DFT results

* hexagonal CrTiP (space group P-62m): HSE calculated band gap 0.00 eV
* trigonal ZnCuO2 (space group P3m1), [1-100] axis strained uniaxially by +1%: r2SCAN+rVV10 calculated band gap 0.00 eV
* Co2Pt5Pd3Si5 (space group R3m): GGA-PBEsol calculated band gap 0.00 eV
* cubic Pd2LiSb (space group Fm-3m): rSCAN calculated band gap 0.00 eV
* hexagonal Ru3Hf3GeSi2 (space group P-62m): GGA-PBEsol calculated band gap 0.00 eV
* monoclinic Cr3Mo2C2 (space group C2/m): MS-PBEl calculated band gap 0.00 eV
* trigonal Zn2Li2Sr3Sb4 (space group P-3m1): GGA-PBEsol calculated band gap 0.00 eV
* V2Au (space group C2/m), -0.5% biaxial strain in the (100) plane: mBEEF calculated band gap 0.00 eV
* triclinic C4H5N3O5 (space group P-1), +1.5% isotropic strain within the (001) plane: DSH calculated band gap 5.61 eV
* cubic Ne (space group Fm-3m): TASK calculated band gap 17.60 eV [experimental value: Ne (Fm-3m): band gap 21.58 eV (at an unstated temperature, by optical transmission, on a film)]
* orthorhombic ordered In0.5Ga0.25Sc0.25N (space group Amm2): GGA-PBEsol calculated band gap 0.81 eV
* stannite-type SnCdCu2S4, [100] axis strained uniaxially by +1%: HSE calculated band gap 1.22 eV [experimental value: unstrained SnCdCu2S4 (stannite, I-42m): band gap 1.24 eV (300 K, direct, average or recommended value)]
* orthorhombic TaLaO4, strained +0.75% in shear between [001] and [100]: HSE calculated band gap 4.97 eV
* triclinic Zn2SnCd2Te5 (space group P1), Cm ordering, 37% unlike pairs: DSH calculated band gap 1.49 eV
* KAlTe2 (space group I4/mcm): DD-r2SCANH calculated band gap 2.95 eV
* monoclinic BiBa5AsO2 (space group Cm), using the Ba5BiSbO2 cell parameters: LAK calculated band gap 1.32 eV